DFT results

DFT (PBE) run on Sr2NbRuO6 (I4/m) finished: formation energy per atom = -2.4 eV/atom
PBE+U run on Zn2CrFeO5 (P6_3/mmc, no. 194) finished: formation energy per atom = -1.9 eV/atom
r2SCAN+rVV10 run on BiMnSe3 (C2/m) (remark: doubtful: it includes the strain energy of another functional's geometry) finished: formation energy per atom = -0.4 eV/atom
PET-OMat-S (machine-learned potential) run on Cu4InBi (P-6m2, no. 187) finished: formation energy per atom = 0.2 eV/atom
DFT-LDA run on TiWCu3Ni3 (Pmm2, no. 25) (remark: doubtful: it includes the strain energy of another functional's geometry) finished: formation energy per atom = 0.1 eV/atom
DFT (PBE) run on MgAgAs-type TiPtGe finished: formation energy per atom = -0.9 eV/atom
DFT (PBE) run on TaMoS4 (P-6m2) (remark: doubtful: it includes the strain energy of another functional's geometry) finished: formation energy per atom = -0.9 eV/atom
PBE+U run on Gd2Fe17B2 (C2/m, no. 12) finished: formation energy per atom = -0.1 eV/atom
r2SCAN meta-GGA run on C15 Mg2La finished: formation energy per atom = -0.2 eV/atom
DFT (PBEsol) run on MgCd2ZnSe4 (P3m1, no. 156) finished: formation energy per atom = -0.7 eV/atom
DFT (PBEsol) run on Cu2PtO2 (C2/c, no. 15) finished: formation energy per atom = -0.1 eV/atom
DFT (PBE) run on Ba2ZrNbO6 (P4/mmm, no. 123), initially P4mm finished: formation energy per atom = -3.0 eV/atom
DFT (PBEsol) run on RbCuTiN2 (P-4m2, no. 115) finished: formation energy per atom = -0.6 eV/atom
PET-OMat-S (machine-learned potential) run on ReAg (Cmmm, no. 65) finished: formation energy per atom = 0.7 eV/atom
PBE+D3(BJ) run on Bi5SbSe4Te5 (P3m1) finished: formation energy per atom = -0.3 eV/atom
DFT (PBEsol) run on TiGe2O6 (C2, no. 5) finished: formation energy per atom = -2.2 eV/atom
r2SCAN meta-GGA run on HfTi3O8 (C2/m) (remark: doubtful: it includes the strain energy of another functional's geometry) finished: formation energy per atom = -3.4 eV/atom
MACE-MPA-0 (machine-learned potential) run on Ga2Al3Sb4As (R3m, no. 160) finished: formation energy per atom = -0.2 eV/atom
SCAN run on MoAs (I4_1md, no. 109) (remark: doubtful: it includes the strain energy of another functional's geometry) finished: formation energy per atom = -0.2 eV/atom
r2SCAN meta-GGA run on RuPdGe2 (Pmn2_1, no. 31) finished: formation energy per atom = -0.4 eV/atom
DFT (PBEsol) run on Pt3Al (P4/mbm, no. 127) finished: formation energy per atom = -0.7 eV/atom; vs observed: formation enthalpy = -280 kJ/mol (quoted from the de Boer 1988 and Pretorius 1991 compilations)
PW91 run on TaW4Ti3 (Cmmm, no. 65) finished: formation energy per atom = 0.0 eV/atom
DFT (PBEsol) run on PdAs2 (C2/c, no. 15) finished: formation energy per atom = -0.3 eV/atom
DFT-LDA run on Mn3Co3Pt2 (P4mm, no. 99) (remark: not the ground state; doubtful: it includes the strain energy of another functional's geometry) finished: formation energy per atom = 0.2 eV/atom